We ran r²SCAN+rVV10 on the point defect As_Si (next to 3 Co and 6 Zr) in ZrCoSi (P21/m, No. 11) (site fraction 1/12) (remark: doubtful: the average over energy may be far from the value at the Fermi level itself, and can even change the other way) and found that its D(E) averaged from about 0.4 eV below to about 0.4 eV above EF is 0.664 states/eV per atom.
We ran LDA on a (100)-cut slab of BeZn2Te3 (film thickness ~8 Å, {110}-oriented with respect to the parent cubic axes, O in place of the outermost Te) and found that its valence band maximum below the vacuum level is 6.39 eV.
We ran HSE06 on the point defect N_S in Nb3S (C2, No. 5) (site fraction 1/8) and found that its D(E) averaged from about 0.4 eV below to about 0.4 eV above EF is 0.447 states/eV per atom.
When the MnAg3S4 (100) surface (I-42m, No. 121) (5.6 Å slab) is calculated with PBEsol, the D(E) averaged from about 0.2 eV below to about 0.2 eV above EF is 0.241 states/eV per atom, the spin polarization P close to the Fermi level is 95.30 % and the largest single-site spin moment (m_max) is 1.933 μB.
We ran PBEsol on the Au7Ag5 (010) surface (C2/m, No. 12) (4.3 Å slab) and found that its calculated band gap is 0.00 eV.
When the (010) surface of LaYNiCu (Amm2) (11.3 Å film) is calculated with LDA (remark: doubtful: it includes the strain energy of another functional's geometry), the surface energy γ is 1.29 J/m2.
We ran HSEsol on a (11-20) film of Rb4BeP2 (about 9 Å thick (on the ordered crystal's own axes)) and found that its conduction band minimum below the vacuum level is 1.93 eV.
When the point defect V_Ga⁰ in Zr4GaC2 (Cmcm, No. 63) (pure-element reservoirs, 42-atom supercell) is calculated with r2SCAN, the formation enthalpy is 2.84 eV.
When the point defect V_F⁰ (site 3 of 3) in a sheet of MgSb2F8 (33-site supercell) is calculated with PBEsol, the net spin magnetisation per cell is 1 μB and the largest single-site spin moment (m_max) is 0.118 μB.
When the PbGeTeO6 (11-20) surface (P312, No. 149) (10.2 Å slab) is calculated with PBEsol, the surface energy γ is 0.94 J/m2.
When a (110)-cut slab of VPt8 (roughly 12 Å in thickness, outermost Pt sites occupied by Au) is calculated with PBEsol, the D(E) averaged from about 0.2 eV below to about 0.2 eV above EF is 0.816 states/eV per atom.
When the point defect Na_K in KBrF6 (R-3m, No. 166) (site fraction 1/8) is calculated with r²SCAN+D3(BJ), the ΔE_sub is 0.88 eV.
When Se substituting for Te (4-fold site) in ZrTiTe3 (P-1) (1 in 18) is calculated with AM05, the D(E) averaged from about 0.4 eV below to about 0.4 eV above EF is 0.716 states/eV per atom.
We ran LDA on Se (Pm-3m, No. 221) and found that its V/N is 21.4 Å^3/atom. In the lab, Se (P21/c) shows a volume of 29.81 Å³/atom (299 K, diffraction).
When Li substituting for Si (site 1 of 2) in FeSi2 (Cmce) (1 in 16) is calculated with BEEF-vdW (remark: doubtful: the moment doesn't fit the electron count, so bands are partly filled on this k-mesh), the net spin magnetisation per cell is 1.477 μB and the largest single-site spin moment (m_max) is 0.920 μB.
We ran PBEsol on the point defect Rh_Ru⁰ in RuRh3 (I4/mmm, No. 139) (32-site supercell) and found that its D(E) averaged from about 0.4 eV below to about 0.4 eV above EF is 1.190 states/eV per atom.
When LiBa3Ta2O9 (P-3m1, No. 164) is calculated with AM05, the D(E) averaged from about 0.4 eV below to about 0.4 eV above EF is 0.650 states/eV per atom.
When BaVS2O8 (R-3, No. 148) is calculated with r²SCAN+rVV10, the largest single-site spin moment (m_max) is 2.448 μB.
We ran r2SCAN on the (010) surface of ZrTi2Nb6 (C2/m) (9.2 Å film) and found that its surface energy γ is 1.98 J/m2.
When the HfRhPdSn (110) surface (F-43m, No. 216) (6.9 Å slab) is calculated with r2SCAN, the work function is 4.16 eV.
When the Zr2Pd3NiAl2 (11-20) surface (P3m1, No. 156) (4.2 Å slab) is calculated with SOGGA (remark: doubtful: it includes the strain energy of another functional's geometry), the surface energy γ is 2.00 J/m2.
When the TaVMoC2 (11-20) surface (R3m, No. 160) (9.1 Å slab) is calculated with r2SCAN, the D(E) averaged from about 0.2 eV below to about 0.2 eV above EF is 0.622 states/eV per atom.
When the point defect V_C⁰ (site 3 of 6) in Ta3Nb2TiC6 (P1, No. 1) (pure-element reservoirs, 24-atom supercell) is calculated with HSE06 (remark: doubtful: it includes the strain energy of another functional's geometry), the formation enthalpy is 0.50 eV.
We ran SevenNet-l3i5+D3(BJ) (machine-learned potential) on the point defect F_i⁰ in matlockite-type BaFI (P4/nmm, No. 129) (pure-element reservoirs, 24-atom supercell) and found that its formation enthalpy is -1.82 eV.
When the Na2CN2 (010) surface (C2/m, No. 12) (9.9 Å slab) is calculated with r2SCAN, the surface energy γ is 0.35 J/m2.
When a neutral Si-on-Nb antisite in NbWGeSi3 (P4mm) (24-atom cell, from the pure elements) is calculated with HSE06 (remark: doubtful: it includes the strain energy of another functional's geometry), the formation enthalpy is 4.96 eV.
We ran r2SCAN on LaAu2GaSi (P4/nmm, No. 129) and found that its unit-cell parameter a is 4.371 Å and its lattice parameter c is 10.56 Å.
When α-Sn (Fd-3m, No. 227) is calculated with BEEF-vdW, the D(E) averaged from about 0.4 eV below to about 0.4 eV above EF is 0.086 states/eV per atom.
We ran PBEsol on the NaYSSe (11-20) surface (R3m, No. 160) (8.0 Å slab) and found that its surface energy γ is 0.79 J/m2.
When the point defect V_Mg⁰ (12-fold site) in MgPd4As2 (P1, No. 1) (pure-element reservoirs, 28-atom supercell) is calculated with PBEsol, the formation enthalpy is 2.00 eV.
We ran r2SCAN on the BaO3 (010) surface (Aea2, No. 41) (7.1 Å slab) and found that its conduction band minimum below the vacuum level is 1.40 eV.
We ran MACE-MPA-0 (machine-learned potential) on a neutral Ni interstitial in LaPtNiAl (R3m) (32-atom cell, from the pure elements) and found that its formation enthalpy is 0.47 eV.